Crystal, Space group, System, Theory, Remark, Highest Γ-point phonon frequency [cm^-1], experimental value
SrSnBi2, I4/mmm, -, PET-OMAD-S (machine-learned potential), without LO-TO splitting, 124, -
BiSbSe2Te, No. 160, "under biaxial strain of +2.4% in the (0001) plane, other dimensions fixed", DFT (LDA), without LO-TO splitting, 171, "unstrained BiSbSe2Te (R3m): highest zone-centre phonon = 186.6 cm⁻¹ (5 K, polarised Raman scattering)"
B2 YZn, No. 221, "(111) biaxial strain, ε = -1%", DFT-PBEsol, without LO-TO splitting, 153, -
Pb3HfTi2O9, No. 25, -, MACE-MPA-0 (machine-learned potential), without LO-TO splitting, 720, -
Ga2AlP3, No. 119, -, GFN1-xTB (tight binding), without LO-TO splitting, 385, -
YPtAl, No. 189, -, PET-OMat-S (machine-learned potential), without LO-TO splitting, 287, -
ordered Rb1.5K1.5AgO, No. 115, -, AM05, without LO-TO splitting, 271, -
B2 AlRu, Pm-3m, -, DFT-PBE, without LO-TO splitting, 309, -
HfAg3, No. 194, -, PET-OMat-S (machine-learned potential), without LO-TO splitting, 158, -
Ta4B3, No. 160, -, PET-OMAD-S (machine-learned potential), without LO-TO splitting, 660, -
kyawthuite (BiSbO4), -, "(001) biaxial strain, ε = +1%", DFT-PBEsol, without LO-TO splitting, 734, "unstrained BiSbO4 (C2/c): highest zone-centre phonon = 783 cm⁻¹ (powder, Raman)"
NbSSe, -, two-dimensional crystal, DFT-PBE, without LO-TO splitting, 361, -
Ti2MoCo, No. 10, -, EAM (force field), without LO-TO splitting, 333, -
double perovskite Cs2NaYBr6, -, -, r2SCAN+SOC, without LO-TO splitting, 199, -
CsCl-type MgAu, -, -, DFT-PBEsol, without LO-TO splitting, 205, -
ordered Sc0.5In0.5N, No. 166, under 4 GPa, DFT-r2SCAN, without LO-TO splitting, 615, -
HfPd2, No. 139, "(001) biaxial strain, ε = +0.8%", DFT-PBE, without LO-TO splitting, 186, -
Cr3NiO6, No. 146, -, CHGNet 0.3.0 (machine-learned potential), not the ground state; without LO-TO splitting, 428, -
MoS2, -, "two-dimensional crystal, +2% uniaxial strain along the shortest lattice vector", GFN1-xTB (tight binding), without LO-TO splitting, 405, -
GeBiSbS4, -, two-dimensional crystal, DFT (LDA), without LO-TO splitting, 291, -
orthorhombic tridymite (SiO2), C2221, +1.6% uniaxial strain along [100], DFT-r2SCAN, without LO-TO splitting, 1261, unstrained SiO2 (P42/mnm): highest zone-centre phonon = 966.2 cm⁻¹ (Raman)
RhPb, P63/mmc, on the lattice of RhSn, PET-OMat-S (machine-learned potential), without LO-TO splitting, 200, -
Pd3Cu3Si2, No. 47, -, SevenNet-l3i5 (machine-learned potential), without LO-TO splitting, 227, -
hexagonal La2O3, No. 164, -, PW91, without LO-TO splitting, 435, "highest zone-centre phonon = 408 cm⁻¹ (single crystal, Raman spectroscopy)"